1. Pb₂AlNbO₆ (Fm3̄m), +2.4% uniaxial strain along [110], other dimensions held: GLLB-SC computed min. direct gap 4.343 eV
2. NaCaIrH₆ (P4/nmm), +1.6% biaxial strain in the (001) plane: DD-RSH-CAM computed min. direct gap 6.219 eV
3. Cd₃BeSeTe₃ (P3m1): DFT (LDA) computed min. direct gap 0.462 eV
4. Pb₂ZnS₂Se (Cmc2₁), -1.5% biaxial strain in the (001) plane: WC computed min. direct gap 1.529 eV
5. 4H-tin disulfide (P6₃mc), -1% uniaxial strain along [11-20]: mTASK computed min. direct gap 2.729 eV; vs lab value: unstrained SnS2 (P-3m1): smallest direct gap 2.88 eV (optical measurement)
6. SnO (P63mc), on the lattice of PbO: r²SCAN+rVV10 computed min. direct gap 2.045 eV; vs lab value: unstrained SnO (P4/nmm): smallest direct gap 2.5 eV
7. Sc₃InO₆ (R3): GW (G0W0 from r²SCAN) computed min. direct gap 5.780 eV, median ħω of optical transitions 9.634 eV
8. Sr₂CuO₂I (R3̄m), -2.4% biaxial strain in the (0001) plane: DFT-PBEsol computed min. direct gap 2.528 eV
9. ZnSnN₂ (zinc tin nitride) (Pna2₁), on the lattice of ZnGeN2: GLLB-SC computed min. direct gap 1.474 eV
10. Cs₂AuH₅ (I4mm), -1% biaxial strain in the (001) plane: HSE03 computed min. direct gap 2.103 eV, reciprocal of the direction-averaged inverse hole effective mass 1.419 m0
11. GeBi₂Sb₂Te₇ (P3̄m1): GW (G0W0 from r²SCAN) computed min. direct gap 0.720 eV
12. C₁₈H₁₀Cl₂O₂S₂ (P1̄), at 2 GPa: mBJ computed min. direct gap 1.696 eV; vs lab value: C18H10Cl2O2S2 (P-1) at ambient pressure: optical gap 2.08 eV (295 K, optical spectroscopy)
13. Na₄Al₄As₃P (P1): sX-LDA computed min. direct gap 0.923 eV
14. YTaN₂O (P4mm), on the lattice of LaTaN2O: DFT-HSE06 computed min. direct gap 2.062 eV; vs lab value: unstrained YTaN2O (alloy, Pnma): band gap 2.1 eV (diffuse reflectance)
15. ordered Si₀.₃₇₅Ge₀.₆₂₅ (R3m): B3PW91 computed min. direct gap 1.661 eV
16. La₂TiN₂Se₂ (I4/mmm): DFT-HSE06 computed min. direct gap 0.988 eV
17. C₇H₆N₂ (P2₁): DD-RSH-CAM computed min. direct gap 6.140 eV
18. NiGeO₂ (P1), at 2 GPa: SOGGA11-X (remark: doubtful) computed min. direct gap 2.546 eV
19. HfZrMo₄O₁₆ (C2/m), +2% uniaxial strain along [100]: DFT-HSE06 computed min. direct gap 4.318 eV
20. Ag₃AsS₄ (silver thioarsenate) (Pmn2₁), -1% biaxial strain in the (100) plane: DFT-HSE06 computed min. direct gap 1.723 eV, reciprocal of the direction-averaged inverse hole effective mass 0.527 m0, ΔE vs. the undeformed cell 0.892 meV/atom, avg. in-plane stress (+ = tension) -0.757 GPa
21. CsKTeSe (P3m1), +2.4% uniaxial strain along [11-20]: DFT-HSE06 computed min. direct gap 1.805 eV, reciprocal of the direction-averaged inverse hole effective mass 1.771 m0, ΔE vs. the undeformed cell 0.411 meV/atom, uniaxial normal stress (compression negative) 0.380 GPa
22. Rb₂CuBr₇ (I4/mmm): GW (G0W0 from PBE) computed min. direct gap 1.776 eV
23. Zr₂N₂O (I4/mmm), +3% biaxial strain in the (100) plane: DSH computed min. direct gap 3.586 eV
24. AsO₂ (arsenic dioxide) (C2/c): DFT-HSE06 computed min. direct gap 3.511 eV
25. Pb₄GeS₅ (I4), -2.4% biaxial strain in the (001) plane, other dimensions held: DFT-HSE06 computed min. direct gap 0.903 eV, median ħω of optical transitions 3.379 eV
26. In2Si2P3Br3, sheet: GW (G0W0 from r²SCAN) computed min. direct gap 3.171 eV
27. C₆H₄F₈N₂O₆ (P1̄), +1.6% biaxial strain in the (100) plane: HSE06+D3 computed min. direct gap 6.411 eV, ΔE vs. the undeformed cell -0.280 meV/atom, avg. in-plane stress (+ = tension) 0.384 GPa
28. SiN₂ (Pa3̄), +2.4% biaxial strain in the (001) plane, other dimensions held: DFT-HSE06 computed min. direct gap 7.139 eV, ΔE vs. the undeformed cell 22.38 meV/atom, avg. in-plane stress (+ = tension) 19.94 GPa
29. C₁₀H₄N₄S₄ (P2₁/c), at 4 GPa: DD-RSH-CAM computed min. direct gap 2.853 eV; vs lab value: C10H4N4S4 (P21/c) at ambient pressure: optical gap 2.61 eV (powder, diffuse reflectance)
30. Li₉BiSb₂ (Immm), +0.75% biaxial strain in the (001) plane: DFT-PBEsol computed min. direct gap 0.696 eV
31. GaAl4N5 (I4/m), -4.5% uniaxial strain along [100], other dimensions held: WC computed min. direct gap 4.111 eV
32. ZrSnS4 (C2/m), on the lattice of ZrTiS4: HSE06+D3(BJ) computed min. direct gap 1.692 eV